Simulation summary

Al2SeS (P-6m2)
functional: DFT-LDA
volume: 22.4 Å³/atom

MnGe2 (P4/mmm), AFM stacking of FM (110) layers
functional: DFT (PBEsol)
net moment: 0.00 μB/atom

Pb3CdS4 (Imma)
functional: MS0
hole mass (harmonic mean over directions): 0.247 m_e

CdHgMn2S4 (I-42m)
functional: r2SCAN meta-GGA
calculated band gap: 0.63 eV

Pt2NiAl3 (Ibam)
functional: DFT-LDA
volume: 15.9 Å³/atom

LiO2Cl (Cmcm)
functional: r2SCAN meta-GGA
volume: 13.8 Å³/atom
experiment: LiO2Cl (P42/ncm): volume 14.35 Å³/atom (293 K, diffraction)

CaCu4Sb12 (Im-3)
functional: DFT (PBEsol)
bulk modulus: 65 GPa

Nb5MoC3N3 (P3m1)
functional: EV93
calculated band gap: 0.00 eV

Ag2CdSiSeTe3 (Aem2), Cm order with 42% unlike pairs
functional: HSE06 hybrid DFT
energy relative to the Cm order with 50% unlike pairs: 0.669 meV/atom

Te2AsPCl2 (Cm)
functional: PBEsol+D3(BJ)
mean electron mass: 0.28 m_e

CaLu3Se4 (Cmmm)
functional: HSE06 hybrid DFT
density of states within about 0.2 eV of the Fermi level: 0.354 states/eV per atom

FeCdSn5 (Ama2)
functional: DFT (PBEsol)
energy of formation: 0.05 eV/atom